DFT results

Fe$_{3}$Ta$_{2}$Zr (P4/mmm)
functional: r²SCAN
compression modulus: 170 GPa

Co$_{7}$Mo (P$\bar{6}$m2)
functional: r²SCAN
remark: doubtful
total magnetic moment per atom: 1.21 μB per atom

ZrAl$_{2}$O$_{5}$ (Cmcm)
functional: PBEsol
hole eff. mass (directional harmonic avg.): 1.132 m0
G$_{H}$: 78.29 GPa
isotropic Young's modulus in the Voigt–Reuss–Hill (VRH) scheme: 203.2 GPa
Poisson's ratio (Hill): 0.298
speed of sound (longitudinal, polycrystalline): 8.047 km s⁻¹

Pd$_{3}$Ni$_{5}$Nb (Imm2), lattice parameters set to NbPd$_{3}$Au$_{5}$ values
functional: PBEsol
total magnetic moment per atom: 0.21 μB per atom

ZrSeTe (P3m1)
functional: HSE06
average DOS within approximately ±0.2 eV of the Fermi level: 0.137 states/eV per atom

In$_{5}$Ag$_{8}$Ni (Amm2)
functional: r²SCAN
cell parameter a: 4.603 angstrom
lattice constant b: 3.110 angstrom
c lattice constant: 36.34 angstrom
D$_{calc}$: 9.547 g/cm³
nearest-neighbor distance averaged over all atoms: 2.856 angstrom
shortest bond length from Ni to its first coordination sphere: 2.843 angstrom

C11H20N2Se3 (P1)
functional: rVV10
atomic volume: 10.4 Å3/atom

Co$_{4}$WNb (F$\bar{4}$3m)
functional: r²SCAN
atomic volume: 12.6 Å3/atom

BaGe$_{7}$P$_{12}$ (R$\bar{3}$)
functional: HSE06
calculated bandgap: 1.65 eV
measured: band gap = 1.6 eV (powder, diffuse reflectance)

zinc metastannate (R32), lattice parameters set to ZnPbO$_{3}$ values
functional: SevenNet-l3i5 (machine-learned potential)
second-order elastic constant C$_{44}$: 24.73 GPa
Poisson's ratio (Hill): 0.378
speed of sound (longitudinal, polycrystalline): 4.611 km s⁻¹
speed of sound (shear waves, polycrystal): 2.041 km s⁻¹
θ$_{D}$ from elastic constants: 291.8 K

ordered Rb$_{0.5}$K$_{0.5}$PbSb (P3m1)
functional: r²SCAN
calculated minimum direct band gap: 0.748 eV

ordered W$_{0.5}$Mo$_{0.5}$O$_{3}$ (R3m), (0001) biaxial strain, ε = -0.5%
functional: mTASK
CBM effective mass: 0.84 m0

AlGa$_{2}$Mn$_{5}$ (I4/mmm)
functional: HSE06
remark: not the ground state
calculated bandgap: 0.00 eV

In4GaAlN6 (P3), +1.5% shear strain between [11-20] and [1-100]
functional: r²SCAN
nearest-neighbor distance averaged over all atoms: 2.006 angstrom
shortest bond length from Al to its first coordination sphere: 1.873 angstrom
longest center-to-vertex distance in the Al coordination polyhedron: 1.942 angstrom

Hf$_{3}$B$_{2}$ (P4/mbm)
functional: MS1
atomic volume: 14.3 Å3/atom

Ge$_{2}$Sb$_{2}$Se$_{5}$ (P$\bar{3}$m1), +1% [1$\bar{1}$00] uniaxial strain
functional: r²SCAN
calculated bandgap: 0.00 eV